Simulation summary

| Formula | Symmetry | Case | Theory | Remark | Highest phonon wavenumber at q = 0 (without LO–TO splitting) [cm⁻¹] | experiment |
|---|---|---|---|---|---|---|
| zincite (zinc oxide) | - | +1.2% uniaxial strain along [0001] | r2SCAN | without LO-TO splitting | 545 | unstrained ZnO (P63mc): highest zone-centre phonon = 551.7 cm⁻¹ (single crystal, 10 K, inelastic neutron scattering) |
| wurtzite mercury sulfide | #186 | -1.2% uniaxial strain along [11-20] | PET-MAD-S 1.6 (machine-learned potential) | without LO-TO splitting | 281 | unstrained HgS (P3121): highest zone-centre phonon = 342 cm⁻¹ (Raman and infrared spectroscopy) |
| PdMg4 | Ccce | - | PBEsol | without LO-TO splitting | 275 | - |
| MgZn2S2Se | #156 | - | PBEsol | without LO-TO splitting | 356 | - |
| magnesium silicon arsenide | #33 | - | PET-OMat-S (machine-learned potential) | without LO-TO splitting | 391 | - |
| Hf2ZrNbO8 | #21 | - | MACE-MPA-0 (machine-learned potential) | without LO-TO splitting | 637 | - |
| ZrGeSiO6 | #3 | - | rigid-ion Morse (force field) | without LO-TO splitting | 1073 | - |
| Zn2SeS | #115 | -1% biaxial strain in the (001) plane | CHGNet 0.3.0 (machine-learned potential) | without LO-TO splitting | 255 | - |
| ZrTiS4 | #164 | +3.6% shear strain between [0001] and [1-100] | MACE-MPA-0+D3(BJ) (machine-learned potential) | without LO-TO splitting | 344 | - |
| Zr3Sn | #225 | - | PBEsol | without LO-TO splitting | 184 | - |
| TiSSe | #156 | on the lattice of HfSSe | optB88-vdW | without LO-TO splitting | 291 | - |
| 2H graphite (carbon) | - | +1% biaxial strain in the (0001) plane, other dimensions held | LDA | without LO-TO splitting | 1553 | unstrained C (hexagonal graphite, P63/mmc): highest zone-centre phonon = 1588 cm⁻¹ (298 K, E1u mode, infrared-active, infrared reflectance) |
| Ga4NP3 | #115 | +6.75% shear strain between [100] and [001] | PET-OMAD-S (machine-learned potential) | without LO-TO splitting | 475 | - |
| GeSi7 | #38 | at 6 GPa | PET-OMAD-S (machine-learned potential) | without LO-TO splitting | 532 | - |
| ScCuOTe | #25 | +3% biaxial strain in the (001) plane | SevenNet-l3i5 (machine-learned potential) | without LO-TO splitting | 250 | - |
| SrCaSn2O6 | #123 | - | PBE | without LO-TO splitting | 757 | - |
| Mg2CdZnO4 | #123 | - | AM05 | without LO-TO splitting | 549 | - |
| In3GaP4 | #215 | -3% uniaxial strain along [110] | MACE-MPA-0+D3(BJ) (machine-learned potential) | without LO-TO splitting | 336 | - |
| ScAlN2 | #166 | +1% biaxial strain in the (11-20) plane | PBE | without LO-TO splitting | 655 | - |
| InGaTe2 | #140 | +2.4% uniaxial strain along [001] | PET-OMAD-S (machine-learned potential) | without LO-TO splitting | 207 | - |
| Al4Se3S | #156 | -1% biaxial strain in the (0001) plane | PET-OMAD-S+D3(BJ) (machine-learned potential) | without LO-TO splitting | 475 | - |
| Ni3GeSi2 | #11 | - | PET-OMat-S (machine-learned potential) | without LO-TO splitting | 381 | - |
| Cd2SSe | #156 | +1.5% uniaxial strain along [0001], other dimensions held | Stillinger-Weber (force field) | without LO-TO splitting | 359 | - |
| B4AsPN2 | #111 | - | PET-OMAD-S (machine-learned potential) | without LO-TO splitting | 968 | - |